[r2SCAN] Rh4Ir2P (space group P4/mmm) (remark: the magnetic order is undecided): largest atomic moment = 0.34 μB, magnetisation = 0.12 T, size of the spin polarisation at Fermi level = 17 %, lead of parallel spins over the best other order = 3 meV per magnetic atom
[r2SCAN] Co7Al8 (space group P4/m) (remark: the magnetic order is undecided): largest atomic moment = 0.74 μB, magnetisation = 0.00 T, size of the spin polarisation at Fermi level = 0.0 %
[r2SCAN+rVV10] orthorhombic SrSc2Sb (space group #63) (remark: the magnetic order is undecided): largest atomic moment = 0.35 μB, magnetisation = 0.08 T, size of the spin polarisation at Fermi level = 3 %, lead of parallel spins over the best other order = 0.0 meV per magnetic atom
[r2SCAN] orthorhombic PuFeC2 (space group #38): largest atomic moment = 4.69 μB, magnetisation = 0.87 T, size of the spin polarisation at Fermi level = 62 %
[r2SCAN+U] monoclinic K4FeCrO8 (space group #11) (remark: the magnetic order is undecided): largest atomic moment = 1.42 μB, magnetisation = 0.00 T, lead of parallel spins over the best other order = 0.0 meV per magnetic atom
[r2SCAN] orthorhombic ScNi2SiC (space group #63): largest atomic moment = 0.09 μB, magnetisation = 0.06 T, size of the spin polarisation at Fermi level = 1 %, lead of parallel spins over the best other order = 1 meV per magnetic atom
[r2SCAN+U] orthorhombic iron(III) arsenate (space group #20): largest atomic moment = 3.84 μB, magnetisation = 0.00 T, lead of parallel spins over the best other order = -16 meV per magnetic atom [observed: FeAsO4 (P21/c): ordered moment 4.01 μB (for Fe, 4.2 K, time-of-flight neutron powder diffraction)]
[r2SCAN+rVV10] β-FeSe (space group P4/nmm): largest atomic moment = 3.05 μB, magnetisation = 0.00 T, lead of parallel spins over the best other order = -355 meV per magnetic atom
[r2SCAN] Ni3OsIr2Pt2 (space group P4/nmm) (remark: the magnetic order is undecided): largest atomic moment = 0.97 μB, magnetisation = 0.36 T, size of the spin polarisation at Fermi level = 41 %, lead of parallel spins over the best other order = 0.0 meV per magnetic atom
[r2SCAN] Ac2ScSiAs (space group P4/nmm) (remark: the magnetic order is undecided): largest atomic moment = 0.55 μB, magnetisation = 0.00 T, size of the spin polarisation at Fermi level = 0.0 %, lead of parallel spins over the best other order = -1 meV per magnetic atom
[r2SCAN+U] tetragonal Sr2MnFeO6 (space group #123): largest atomic moment = 3.52 μB, magnetisation = 0.75 T, size of the spin polarisation at Fermi level = 26 %, lead of parallel spins over the best other order = 34 meV per magnetic atom
[r2SCAN] tetragonal YFe2Ge2 (space group #139): largest atomic moment = 2.77 μB, magnetisation = 0.74 T, size of the spin polarisation at Fermi level = 4 %, lead of parallel spins over the best other order = 33 meV per magnetic atom
[r2SCAN] orthorhombic PaSiTe (space group #51): largest atomic moment = 0.70 μB, magnetisation = 0.09 T, size of the spin polarisation at Fermi level = 31 %
[r2SCAN+rVV10] cubic CoTiTe (space group #216): largest atomic moment = 0.42 μB, magnetisation = 0.13 T, size of the spin polarisation at Fermi level = 41 %, lead of parallel spins over the best other order = 3.4 meV per magnetic atom
[r2SCAN] hexagonal Gd2Os2I (space group #187) (remark: the magnetic order is undecided): largest atomic moment = 7.18 μB, magnetisation = 1.30 T, size of the spin polarisation at Fermi level = 28 %, lead of parallel spins over the best other order = 4 meV per magnetic atom
[PBE] hexagonal CsPt2 (space group #191): largest atomic moment = 0.36 μB, magnetisation = 0.10 T, size of the spin polarisation at Fermi level = 51 %, lead of parallel spins over the best other order = 0.0 meV per magnetic atom